Within PET-OMat-S (machine-learned potential), CuAsS (Pbcn, orthorhombic) is found to have a shear modulus (Hill average) of 27.64 GPa, a Young's modulus (Hill average) of 72.92 GPa, a Poisson's ratio (Hill average) of 0.319, a longitudinal speed of sound in a polycrystal of 4.661 km/s, a transverse speed of sound in a polycrystal of 2.401 km/s and an elastic Debye temperature of 296.4 K. Within HSE06, YSi3 (Pm-3m) is found to have a calculated band gap of 0.0 eV. LaMoN₃ (P2₁/m, monoclinic) (+2% isotropic strain within the (001) plane) was studied in r2SCAN, where its energy relative to the unstrained cell equals 7.814 meV/atom and its mean in-plane stress, positive in tension equals 3.800 GPa. Within rev-vdW-DF2, MnFeS₂ (P4̄m2, tetragonal) (-1.5% (001) biaxial strain, out-of-plane dimension fixed) (remark: not the ground state; doubtful) is found to have a mean distance to the nearest neighbour of 2.218 Å, a shortest distance from Fe to its first shell of neighbours of 2.218 Å and a longest distance from Fe to its first shell of neighbours of 2.218 Å. FeIr₆Cu (P4/mmm, tetragonal) (-1.2% [110] uniaxial strain) was studied in HSE12s, where its density of states within about 0.2 eV of the Fermi level equals 0.631 states/eV per atom, its spin polarisation near the Fermi level equals -34.22 % and its largest spin moment on one atom equals 3.817 μB. CoNi₂Ga (P4/mmm, tetragonal) (-3% (001) biaxial strain, out-of-plane dimension fixed) was studied in PBEsol+DMFT, where its largest lasting moment of a d shell in the paramagnet equals 0.830 μB, its largest instantaneous moment of a d shell equals 1.551 μB and its mass enhancement of the quasiparticles equals 2.126. Ti₄RuFe₃ (I4/mmm, tetragonal) was studied in PBEsol (remark: doubtful: the average over energy may be far from the value at the Fermi level itself, and can even change the other way), where its density of states within about 0.4 eV of the Fermi level equals 0.469 states/eV per atom. Within MACE-MPA-0 (machine-learned potential), CsGeBiI6 (P312) is found to have a volume of 53 Å³/atom. Within PBEsol, FeNi₃Si₂ (P6̄m2, hexagonal) is found to have a density of states within about 0.2 eV of the Fermi level of 0.716 states/eV per atom, a spin polarisation near the Fermi level of -13.54 % and a largest spin moment on one atom of 0.867 μB. TiPdPb (F-43m) was studied in TASK, where its calculated smallest direct gap equals 1.226 eV. W₂Ru₅Ni (Amm2, orthorhombic) was studied in PET-MAD-S 1.6 (machine-learned potential), where its volume equals 14 Å³/atom. Experiment gives SnSe (Pnma) a = 4.19, b = 4.46, c = 11.57 Å (orthorhombic layered, on the paper's own axes) and a density of 6.179 g/cm³. Within r2SCAN+rVV10, alpha-SnSe (Pnma, orthorhombic) is found to have a lattice constant a of 11.60 Å, a lattice constant b of 4.131 Å, a lattice constant c of 4.573 Å, a density of 5.994 g/cm³, a mean distance to the nearest neighbour of 2.756 Å and a shortest distance from Sn to its first shell of neighbours of 2.756 Å. Ta₄FeZn (P4/mmm, tetragonal) was studied in MACE-MPA-0 (machine-learned potential), where its volume equals 16 Å³/atom. Ga2Te2ClBr (P1) (P1 order) was studied in r2SCAN+D4, where its hole mass (harmonic mean over directions) equals 0.525 m_e and its energy relative to the Cm order equals 0.520 meV/atom. Sn₂S (P6₃/mmc, hexagonal) was studied in LDA, where its volume equals 24 Å³/atom. AgTaF₆ (P4₂/mcm, tetragonal) was studied in HSE06, where its calculated band gap equals 5.7 eV. Within PET-OMat-S (machine-learned potential), In3Ga2P2As3 (Imm2) is found to have an energy of formation of -0.3 eV/atom. Hg₂BeTe₃ (I4/mmm, tetragonal) was studied in r2SCAN, where its density equals 8.522 g/cm³, its mean distance to the nearest neighbour equals 2.816 Å, its lattice constant a equals 4.188 Å, its lattice constant c equals 17.62 Å and its mean distance from the Be site to its 6 nearest neighbours equals 2.868 Å. Cd₆S₂Se₃Te (Pm, monoclinic) (-1.6% [001] uniaxial strain) was studied in PBEsol, where its mean electron mass equals 0.06 m_e. MgGa₆Al (P4/mmm, tetragonal) (at 5 GPa) was studied in OFR2, where its calculated band gap equals 0.0 eV. Within PBEsol+SOC, Ga₃Al₃P₄As₂ (P3m1, trigonal) is found to have a calculated band gap of 1.2 eV. VF₃ (C2/m, monoclinic) was studied in r2SCAN+D3(BJ), where its net moment equals 0.5 μB/atom. Within r2SCAN, Ti₄Ru₅Al (P4/mmm, tetragonal) (+2.4% [100] uniaxial strain) is found to have a density of states within about 0.2 eV of the Fermi level of 0.234 states/eV per atom, an energy relative to the unstrained cell of 9.149 meV/atom and a uniaxial stress, positive in tension of 8.827 GPa. In experiments on ZnSiO3 (amorphous), the refractive index is 1.65 (at 589 nm). Within PBEsol, ZnSiO₃ (Pnma, orthorhombic) is found to have a refractive index at 193 nm of 2.417, an extinction coefficient at 193 nm of 0.303 and a long-wavelength refractive index (mean over directions) of 2.018. MgHg2Zn3Se6 (Pmm2) was studied in r2SCAN, where its energy of formation equals -0.7 eV/atom. Experimentally, unstrained AgAlSe2 (I-42d) has a volume of 23.83 Å³/atom (diffraction). chalcopyrite AgAlSe₂ (I4̄2d, tetragonal) (+1.6% [110] uniaxial strain) was studied in PET-OMat-S (machine-learned potential), where its volume equals 25 Å³/atom. Mo₂RhNi (P4/mmm, tetragonal) was studied in HSE06, where its bulk modulus equals 281 GPa. C4H5N2O3P (P21/c) (at 3 GPa) was studied in rVV10, where its mean electron mass equals 2.20 m_e. Within LDA, C₇H₄Cl₂O (P2₁, monoclinic) (at 2 GPa) is found to have a calculated smallest direct gap of 2.082 eV. Within PET-OMat-S (machine-learned potential), Co2AuCuN (P4/mmm) (remark: not the ground state) is found to have a volume of 12 Å³/atom. Sc₂Cu₂S₅ (P4₂/m, tetragonal) was studied in r2SCAN, where its volume equals 19 Å³/atom. CaZrN₂ (R3̄m, rhombohedral) was studied in r2SCAN, where its shear modulus (Hill average) equals 133.4 GPa, its Young's modulus (Hill average) equals 319.1 GPa, its elastic constant C11 equals 380.8 GPa, its elastic constant C12 equals 89.24 GPa and its elastic constant C13 equals 72.02 GPa.